First-principles data

tetragonal RbLiSe (P4/nmm, tetragonal)
functional: PET-OMAD-S (machine-learned potential)
remark: without LO-TO splitting
highest zone-center phonon frequency: 347 cm-1

rhombohedral Sn2GeSe6 (R-3, rhombohedral)
functional: vdW-DF2
remark: without LO-TO splitting
highest zone-center phonon frequency: 212 cm-1

LiRuF6 (P312), +2% biaxial strain in the (11-20) plane
functional: DFT (PBEsol)
remark: without LO-TO splitting
highest zone-center phonon frequency: 637 cm-1

cubic CsKS (F-43m, cubic)
functional: DFT (PBEsol)
remark: without LO-TO splitting
highest zone-center phonon frequency: 146 cm-1

NbRh3 (Pm-3m), -3% biaxial strain in the (111) plane, other dimensions held
functional: HISS
remark: without LO-TO splitting
highest zone-center phonon frequency: 300 cm-1

monoclinic Ca4ClF7 (Pm, monoclinic)
functional: r2SCAN meta-GGA
remark: without LO-TO splitting
highest zone-center phonon frequency: 423 cm-1

cubic BeZn3Te4 (P-43m, cubic), (001) in-plane biaxial strain of +3%, no out-of-plane cell relaxation
functional: r2SCAN meta-GGA
remark: without LO-TO splitting
highest zone-center phonon frequency: 370 cm-1

trigonal CsKTiF6 (P312, trigonal), with the lattice vectors of CsKZrF6
functional: r²SCAN+D3(BJ)
remark: without LO-TO splitting
highest zone-center phonon frequency: 583 cm-1

rhombohedral Hf2V3Co (R-3m, rhombohedral), uniaxial strain ∥ [11-20]: -1%
functional: HSE06 hybrid DFT
remark: without LO-TO splitting
highest zone-center phonon frequency: 333 cm-1

tetragonal Sc2Zn2AsSbO2 (P4mm, tetragonal)
functional: DFT (PBEsol)
remark: without LO-TO splitting
highest zone-center phonon frequency: 500 cm-1

4H-ZnS, [1-100]–[11-20] shear strain: +2.25%
functional: DFT (PBEsol)
remark: without LO-TO splitting
highest zone-center phonon frequency: 338 cm-1
measured: unstrained ZnS (F-43m): highest zone-centre phonon = 277.5 cm⁻¹ (16 K, Raman scattering)

orthorhombic HfTi2O (Cmmm, orthorhombic)
functional: r2SCAN meta-GGA
remark: without LO-TO splitting
highest zone-center phonon frequency: 543 cm-1

B8 AlAs
functional: r2SCAN meta-GGA
remark: without LO-TO splitting
highest zone-center phonon frequency: 412 cm-1
measured: AlAs (zinc blende, F-43m): highest zone-centre phonon = 363 cm⁻¹ (Raman)

tetragonal CsTl2NbSe4 (I-42m, tetragonal)
functional: PET-MAD-S 1.6 (machine-learned potential)
remark: without LO-TO splitting
highest zone-center phonon frequency: 309 cm-1

monoclinic Sr2Sb2O2S3 (C2/m, monoclinic)
functional: BEEF-vdW
remark: without LO-TO splitting
highest zone-center phonon frequency: 613 cm-1

trigonal LiTlS (P3m1, trigonal)
functional: N12
remark: without LO-TO splitting
highest zone-center phonon frequency: 377 cm-1

tetragonal Mg2ScSn (P4/mmm, tetragonal), under 4 GPa pressure
functional: DFT (PBEsol)
remark: without LO-TO splitting
highest zone-center phonon frequency: 296 cm-1

trigonal Ru3Al2Sn (P-3m1, trigonal), with the lattice vectors of Fe3Al2Sn
functional: DFT (PBEsol)
remark: without LO-TO splitting
highest zone-center phonon frequency: 382 cm-1

orthorhombic Mg2GeO4 (Imma, orthorhombic)
functional: PET-OMAD-S (machine-learned potential)
remark: without LO-TO splitting
highest zone-center phonon frequency: 684 cm-1
measured: Mg2GeO4 (Fd-3m): highest zone-centre phonon = 777 cm⁻¹ (powder, Raman)

RbBrF2 (R-3m), -2.25% biaxial strain in the (0001) plane
functional: r2SCAN meta-GGA
remark: without LO-TO splitting
highest zone-center phonon frequency: 458 cm-1

tetragonal ZnAl2Se4 (P-42m, tetragonal), uniaxial strain ∥ [110]: +0.75%
functional: DFT (PBEsol)
remark: without LO-TO splitting
highest zone-center phonon frequency: 400 cm-1

wurtzite CdSe (P63mc), +1% biaxial strain in the (10-10) plane
functional: DFT (PBEsol)
remark: without LO-TO splitting
highest zone-center phonon frequency: 181 cm-1

trigonal Ca3Cu2Zn2P4 (P-3m1, trigonal)
functional: r2SCAN meta-GGA
remark: without LO-TO splitting
highest zone-center phonon frequency: 322 cm-1

Pd5Sn (C2)
functional: HSE06 hybrid DFT
remark: without LO-TO splitting
highest zone-center phonon frequency: 202 cm-1

alpha-quartz SiO2
functional: r2SCAN meta-GGA
remark: without LO-TO splitting
highest zone-center phonon frequency: 1163 cm-1
measured: highest zone-centre phonon = 1157 cm⁻¹ (1.5 K, infrared reflectivity fit)

3R-MoS2 (R3m)
functional: r²SCAN+D3(BJ)
remark: without LO-TO splitting
highest zone-center phonon frequency: 471 cm-1
measured: MoS2 (P63/mmc): highest zone-centre phonon = 470 cm⁻¹ (300 K, infrared reflectivity)

tetragonal W2MoSi (P42/mmc, tetragonal)
functional: PET-OMAD-S (machine-learned potential)
remark: without LO-TO splitting
highest zone-center phonon frequency: 338 cm-1

GeO (Imm2)
functional: r²SCAN+rVV10
remark: without LO-TO splitting
highest zone-center phonon frequency: 643 cm-1

tetragonal Pd2AuZn3 (P4/mmm, tetragonal)
functional: DFT (PBEsol)
remark: without LO-TO splitting
highest zone-center phonon frequency: 207 cm-1

hexagonal Ni3In2Ge (P6/mmm, hexagonal), with the lattice vectors of Ni3In2Sn
functional: HISS
remark: without LO-TO splitting
highest zone-center phonon frequency: 261 cm-1

Mg5Pd (P-62m)
functional: HSE03
remark: without LO-TO splitting
highest zone-center phonon frequency: 300 cm-1

rhombohedral ordered Cd0.4Mg0.6S0.4Te0.6 (R3m, rhombohedral), biaxially strained by -1% in the (0001) plane
functional: DFT (PBEsol)
remark: without LO-TO splitting
highest zone-center phonon frequency: 305 cm-1